Formula	Space group	Case	Theory	Remark	Result	measured
Ti2NbB6	P6/mmm, No. 191	-	phonons alone in PBEsol, at 300 K	-	mean free path of electrons at 300 K 20.6 nm	-
K4AgPO4	P2_1/m, No. 11	-	r²SCAN	-	density 2.94 g/cm³; energy above competing phases 57 meV/atom; cohesive energy 3.96 eV/atom	-
Re2IrAl3Ge2	P4mm, No. 99	-	r²SCAN, with independent particles	-	film's extinction coefficient k at 193 nm 2.92; film's refractive index n at 193 nm 2.57; thickness for an optical density of 3 at 193 nm 35 nm	-
InGa3N4	Cm, No. 8	-	r²SCAN	-	formation energy -0.46 eV per atom	-
Ge3Te2S6	Cccm, No. 66	-	r²SCAN+rVV10, for the best-conducting or the mean polarisation	-	photon energy at which transitions between bands give an ε2 of 1 for the best-conducting or the mean polarisation 0.58 eV; energy of the lowest plasmon for the best-conducting or the mean polarisation 2.20 eV	-
Ag8Nb9S17F	P6_3mc, No. 186	-	r²SCAN+rVV10	-	formation energy -1.03 eV per atom	-
Cs2PbSi	I4_1/a, No. 88	-	DD-r²SCANH with spin-orbit coupling	-	calculated band gap 1.37 eV	-
Be2SnGeP4	P2221	-	r²SCAN	-	formation energy -0.30 eV per atom	-
Zr7NbW	R3, No. 146	(22-43)-oriented surface	r²SCAN	-	surface energy 1.81 J/m²	-
Zn2OSe	I-42d, No. 122	-	r²SCAN	-	lattice thermal conductivity in its best direction at 300 K by the Boltzmann equation in r2SCAN 12.28 W/(m K)	-
α-germanium monoselenide	-	-	HSEsol	-	calculated band gap 1.16 eV	band gap = 1.13 eV (single crystal, room-temperature absorption)
ScBe2C2	P-3m1, No. 164	-	optB86b-vdW	-	density 3.19 g/cm³; energy above competing phases 96 meV/atom; states at Fermi level 0.37 per eV per atom	-
delafossite CuScO2	R-3m	temperature: 300	r²SCAN	-	share of the heat-carrying phonons' scattering that is by four-phonon collisions at 300 K by the Boltzmann equation in r2SCAN 17.0 %; free path beyond which half of the heat is carried at 300 K by the Boltzmann equation in r2SCAN 76.2 nm	-
Rb2Au5In8	P-3m1, No. 164	-	r²SCAN	-	shear modulus 15 GPa; Young's modulus 40 GPa	-
PdGa	Pnma, No. 62	-	r²SCAN	-	density 9.35 g/cm³; cohesive energy 4.03 eV/atom; states at Fermi level 0.388 per eV per atom	-
LiBaInS3	Cmcm, No. 63	-	vdW-DF3-opt2	-	formation energy -1.40 eV per atom	-
BaZrSe3 (barium zirconium selenide)	P6_3, No. 173	-	r²SCAN	-	formation energy -1.91 eV per atom	-
Ba6Gd2Te3O18	P-3, No. 147	-	r²SCAN	the magnetic order is undecided	largest atomic moment 6.82 μB; magnetisation 0.00 T; lead of parallel spins over the best other order 0.0 meV per magnetic atom	-
Be2Si8C9	P-4m2, No. 115	-	r²SCAN	-	volume 9.8 Å³ per atom	-
GaGeSe	R-3m, No. 166	-	HSE06 with spin-orbit coupling where it matters	-	mean electron effective mass 0.12 electron masses	-
sulvanite-type copper vanadium selenide	-	-	r²SCAN+rVV10	-	bulk modulus 43 GPa	-
CdIn	P4/nmm	-	r²SCAN+rVV10	-	density 8.10 g/cm³; energy above competing phases 22 meV/atom; cohesive energy 1.97 eV/atom; states at Fermi level 0.36 per eV per atom	-
GaSiS	R-3m, No. 166	start: r²SCAN, carriers: electrons	G0W0 from r²SCAN, with spin-orbit coupling where it matters, at 300 K	-	density-of-states mass of the electrons by G0W0 0.21 mₑ	-
Ti2CoRu2IrAl2	R3m, No. 160	-	GGA-PBEsol	-	density 9.42 g/cm³; energy above competing phases 7 meV/atom; states at Fermi level 0.02 per eV per atom	-
double perovskite Sr2InSbO6	-	-	HSE	-	calculated band gap 3.63 eV	band gap = 4.2 eV (powder, diffuse reflectance)
Ag2GeO3 (silver metagermanate)	P2_12_12_1, No. 19	temperature: 300	r²SCAN	-	lattice thermal conductivity along c at 300 K by the Boltzmann equation in r2SCAN 1.49 W/(m K)	-
Na3Ag2AuS3	Pnma, No. 62	-	r²SCANh	-	volume 23.9 Å³ per atom	-
Th2CoB10	Pbam	-	r²SCAN	-	highest vibration at Γ, without the longitudinal shift 1176 cm⁻¹; lowest optical vibration 84 cm⁻¹; root-mean-square frequency of the vibrations 609 cm⁻¹	-
Be5PtTe6	P-3m1, No. 164	-	HSE	-	calculated band gap 0.00 eV	-
BeInAlS4	I-4, No. 82	-	r²SCAN	-	calculated least direct gap 2.85 eV	-
LiTiZn2	Fm-3m, No. 225	(221)-oriented surface	GGA-PBEsol	-	surface energy 1.61 J/m²	-
LuCuCdZnTe4	R3m, No. 160	carriers: electrons	HSE06 with spin-orbit coupling where it matters, at 300 K	-	density-of-states mass of the electrons in HSE06 1.83 mₑ	-